Simulation summary

| formula | symmetry | case | functional | remark | volume [Å³ per atom] | measured |
|---|---|---|---|---|---|---|
| ordered Hg<sub>0.25</sub>Zn<sub>0.75</sub>S<sub>0.875</sub>Se<sub>0.125</sub> | P3m1, #156 | (11-20) biaxial strain, ε = -2% | SevenNet-0 (machine-learned potential) | - | 21.8 | - |
| TaVN<sub>2</sub> | P3m1, #156 | ε_[0001] = -2%, uniaxial | GGA-PBEsol | - | 11.0 | - |
| aluminium | Fm-3m, #225 | - | SCAN | - | 16.1 | volume 16.41 Å³/atom (diffraction) |
| corundum-type In2O3 | R-3c | - | PET-OMat-S (machine-learned potential) | - | 13.3 | volume 12.61 Å³/atom (diffraction) |
| zinc-blende BP | F-43m | +1.5% uniaxial strain along [111] | PET-OMat-S (machine-learned potential) | - | 11.9 | unstrained BP (F-43m): volume 11.68 Å³/atom (diffraction) |
| cubic Ba<sub>2</sub>BiTaO<sub>6</sub> | - | ε_[001] = -1%, uniaxial | PET-OMat-S (machine-learned potential) | - | 16.3 | - |
| cubic aluminium phosphide | - | ε_[001] = +3%, uniaxial | GGA-PBE | - | 21.1 | - |
| LaMnSi | P4/nmm, #129 | collinear AFM, moments changing sign from one (001) plane to the next | GGA-PBEsol | - | 19.8 | - |
| ordered Sc<sub>0.4</sub>In<sub>0.2</sub>Al<sub>0.4</sub>N | Immm, #71 | under an applied pressure of 6 GPa | GGA-PBEsol | - | 10.2 | - |
| CsLiO | P6<sub>3</sub>/mmc, #194 | - | SCAN | - | 17.5 | - |
| ordered Rb<sub>0.5</sub>K<sub>0.5</sub>AlBr<sub>4</sub> | Cmmm, #65 | - | SevenNet-0 (machine-learned potential) | - | 33.7 | - |
| Cd2In3GaO8 | R-3m | - | GGA-PBEsol | - | 13.3 | - |
| In<sub>3</sub>P<sub>2</sub>Sb | I-4m2, #119 | - | TPSS | - | 29.3 | - |
| Na<sub>4</sub>VF<sub>7</sub> | P1, #1 | - | PBE+U | - | 17.5 | - |
| Nb<sub>6</sub>PtAu | Pm-3, #200 | (001) biaxial strain, ε = -1.6% | MACE-MPA-0 (machine-learned potential) | - | 17.3 | - |
| titanium(III) fluoride | Pm-3m, #221 | - | LDA | doubtful: the cell isn't fully relaxed | 14.2 | TiF3 (R-3c): volume 14.53 Å³/atom (diffraction) |
| YInN2 | R-3m | - | GGA-PBEsol | - | 13.4 | - |
| ordered Ga<sub>0.5</sub>Al<sub>0.5</sub>N | P3m1, #156 | (0001) biaxial strain, ε = -0.5% | GGA-PBE | - | 11.1 | - |
| TiWO5 | Amm2 | +1.5% uniaxial strain along [001] | r²SCAN | - | 13.0 | - |
| Au<sub>3</sub>In<sub>2</sub> | P-3m1, #164 | (0001) biaxial strain, ε = -1% | GGA-PBE | - | 21.7 | - |
| ordered Al<sub>0.5</sub>Ga<sub>0.5</sub>P<sub>0.75</sub>As<sub>0.25</sub> | Pm, #6 | - | GFN1-xTB (tight binding) | - | 22.0 | - |
| rock-salt tin antimonide | - | - | GGA-PBE | - | 29.6 | volume 28.79 Å³/atom (diffraction) |
| Ta<sub>6</sub>CN<sub>2</sub> | P312, #149 | (10-10) biaxial strain, ε = -1.6% | PET-OMAD-S (machine-learned potential) | - | 13.0 | - |
| W<sub>6</sub>MoN<sub>7</sub> | P-6m2, #187 | (11-20) biaxial strain, ε = +2% | r²SCAN | - | 10.5 | - |
| Ni<sub>3</sub>Pb<sub>2</sub>S<sub>2</sub> | R-3m, #166 | - | GGA-PBE | - | 18.3 | volume 17.51 Å³/atom (diffraction) |
| α-magnesium dihydride | - | - | r²SCAN | - | 10.0 | volume 10.27 Å³/atom (diffraction) |
| PbMgSeTe | R3m, #160 | - | LDA | - | 31.6 | - |
| FeCoNiSi6 | Imm2 | - | SevenNet-l3i5 (machine-learned potential) | - | 12.8 | - |
| Gd<sub>2</sub>EuPd<sub>9</sub>As<sub>6</sub> | C2/m, #12 | - | PBE+U | - | 18.6 | - |
| wurtzite CuCl | P63mc | -3% biaxial strain in the (0001) plane | GGA-PBE | - | 19.5 | unstrained CuCl (P63mc): volume 21.25 Å³/atom (diffraction) |
| Fe<sub>2</sub>CuNi<sub>5</sub> | Pmmm, #47 | (001) biaxial strain, ε = -0.5% | MACE-MPA-0 (machine-learned potential) | - | 11.3 | - |
| ordered ZnSe<sub>0.5</sub>Te<sub>0.5</sub> | P3m1, #156 | - | LDA | - | 24.6 | - |